In the lab, undoped Hg2GeSe4 (I-4) shows an optical gap of 1.17 eV (at an unstated temperature, by diffuse reflectance). HSE06 predicts that a neutral Cu interstitial in Hg2GeSe4 in I-4 (35-atom cell) has a computed largest energy gap near the Fermi level of 1.016 eV and a computed HOMO-LUMO gap of 0.000 eV. r2SCAN predicts that monoclinic Mo3Al8 in C2/m, no. 12 has an a-axis length of 9.175 Å, a unit-cell edge length b of 3.631 Å, a lattice parameter c of 10.03 Å and a β (conventional cell) of 100.9 deg. PBEsol gives the (11-20) rhombohedral Cd2Zn3S2Te3 surface in R3m, no. 160 (t_film = 6.3 Å) a surface energy of 0.29 J/m². r2SCAN predicts that orthorhombic Ba3SnO in Imma, no. 74 has a ΔE_f of -1.62 eV/atom. r2SCAN predicts that neutral antisite Zn on the Te sublattice (Zn_Te) (site 2 of 3) in trigonal HgZn5S3Te3 in P3m1, no. 156 (36 atoms per supercell) (remark: doubtful: the moment doesn't fit the electron count, so bands are partly filled on this k-mesh) has a total spin moment m_s of the cell of 1.336 Bohr magnetons and a highest spin moment of any atom of 0.138 Bohr magnetons. HISS predicts that the (10-10) surface of LiIrF6 in R-3 (4.5 Å film) has a magnetic moment per atom of 0.25 μB per atom. r2SCAN gives a neutral In vacancy defect (Vac_In) (next to 6 In) in monoclinic CaPdIn4 in P21/m, no. 11 (24 atoms per supercell) a mean outward relaxation of the nearest neighbours around the defect of -0.143 Å and a maximum atomic displacement in the host lattice of 0.202 Å. r2SCAN predicts that the (001) monoclinic Ir2In5 surface in C2/c, no. 15 (t_film = 11.4 Å) has a D(E) averaged from about 0.2 eV below to about 0.2 eV above E_F of 0.350 states/eV per atom. PBEsol gives hexagonal Ca5Ir3S6O6 in P-62m, no. 189 a D(E) averaged from about 0.4 eV below to about 0.4 eV above E_F of 0.574 states/eV per atom, a spin polarisation near the Fermi level of -10.24 %, a maximum zone-centre phonon frequency ω_max of the modelled cell of 524.2 cm⁻¹, a highest spin moment of any atom of 0.446 Bohr magnetons and an energy of mixing ΔE_mix (reference states: Ca5Ir3O12 and Ca5Ir3S12, both in space group P-62m) of 289.1 meV per atom. OFR2 gives the (100) monoclinic Ti2VPd8 surface in C2/m, no. 12 (t_film = 13.1 Å) a vacuum work function of 3.64 eV. r2SCAN predicts that monoclinic Sc8P3S4 in C2/m, no. 12 has an a-axis length of 10.42 Å, a unit-cell edge length b of 10.44 Å and a lattice parameter c of 7.369 Å. HSE06 predicts that trigonal Nb2W3Mo4 in P-3m1, no. 164 has a D(E) averaged from about 0.2 eV below to about 0.2 eV above E_F of 0.317 states/eV per atom.